compound	space group	method	average volume per atom [Å^3/atom]	lab value
TiAu2Zn2	Cmcm, #63	r2SCAN	16	-
Ca2ScRh4As3	P-4m2, #115	r2SCAN	18	-
C4H6N4O	P21/c, #14	r²SCAN+rVV10	8	volume 8.48 Å³/atom (173 K, diffraction)
In3Se2	Fdd2, #43	r²SCAN+rVV10	25	-
VWCr3	Cmcm	r2SCAN	13	-
PtAu2Zn8	C2/m, #12	r2SCAN	16	-
Ba2Pd5Ge4	Cmce, #64	r2SCAN	21	volume 20.69 Å³/atom (173 K, diffraction)
Ce2Pb3Bi3	Pmmm, #47	r²SCAN+rVV10	30	-
IrHgIn3	Pm-3m	r2SCAN	28	-
Na3Mn2ScSe6	C2/m, #12	r2SCAN	22	-
CaAgSn2	I4/mmm	r2SCAN	24	-
BaZnGe	P63/mmc	r2SCAN	28	-
RbPu2S6	Immm, #71	r²SCAN+rVV10	25	-
LiBiIn2Cl6	P21/c, #14	r²SCAN+rVV10	27	-
VCo3Al2	P4/mmm, #123	r2SCAN	12	-
Cs2LiYBr6	R-3m, #166	r²SCAN+rVV10	33	-